Formula, Space group, System, Functional, Result, measured
body-centered cubic tantalum, -, (001) in-plane biaxial strain of +1%, r²SCAN, "density of states within about 0.2 eV of the Fermi level 1.266 states/eV per atom; mean Fermi velocity 6.113 10⁵ m/s; Drude plasma energy (mean over directions) 8.777 eV; Drude plasma energy (in the basal plane) 8.680 eV; Drude plasma energy (along c) 8.968 eV; resistivity times mean free path, ρλ (mean over directions) 4.368 10⁻¹⁶ Ω m²", "unstrained Ta (Im-3m): plasma energy 6.2 eV, plasma energy 7.2 eV (295 K, Drude fit)"
Pt, Fm-3m, -, DFT-LDA, "density of states within about 0.2 eV of the Fermi level 1.765 states/eV per atom; mean Fermi velocity 4.387 10⁵ m/s; Drude plasma energy (mean over directions) 8.906 eV; resistivity times mean free path, ρλ (mean over directions) 3.440 10⁻¹⁶ Ω m²", plasma energy 5.1 eV
NiAs-type vanadium phosphide, -, -, GGA-PBE, volume 13.4 Å³/atom, volume 13.62 Å³/atom (diffraction)
trigonal WMoC, "P3m1, No. 156", -, GGA-PBEsol, "resistivity times mean free path, ρλ (mean over directions) 7.710 10⁻¹⁶ Ω m²; resistivity times mean free path, ρλ (in the basal plane) 8.801 10⁻¹⁶ Ω m²; resistivity times mean free path, ρλ (along c) 6.178 10⁻¹⁶ Ω m²; Poisson's ratio (Hill average) 0.277; longitudinal speed of sound in a polycrystal 6.376 km/s; transverse speed of sound in a polycrystal 3.542 km/s", -
NaYSe2, R-3m, -, GGA-PBE, volume 26.0 Å³/atom, -
NbO, Pm-3m, -, GGA-PBEsol, bulk modulus 265 GPa, -
trigonal AlBNP, "P3m1, No. 156", under 4 GPa pressure, PET-OMat-S+D3(BJ) (machine-learned potential), volume 11.1 Å³/atom, -
B2 MgAu, "Pm-3m, No. 221", -, PET-OMat-S (machine-learned potential), longitudinal speed of sound in a polycrystal 3.490 km/s; transverse speed of sound in a polycrystal 1.786 km/s; elastic Debye temperature 227.2 K, -
rhombohedral RbO3Br, "R3m, No. 160", -, GGA-PBEsol, bulk modulus 20 GPa, -
orthorhombic B2NP, "Pmc2_1, No. 26", -, GGA-PBEsol, lowest optical phonon at the zone centre (negative if imaginary) 241.8 cm⁻¹, -
tetragonal TaTiMo, "I4mm, No. 107", -, SevenNet-0 (machine-learned potential), bulk modulus 192 GPa, -
B2 ruthenium monosilicide, -, -, r²SCAN, density of states within about 0.4 eV of the Fermi level 0.130 states/eV per atom, -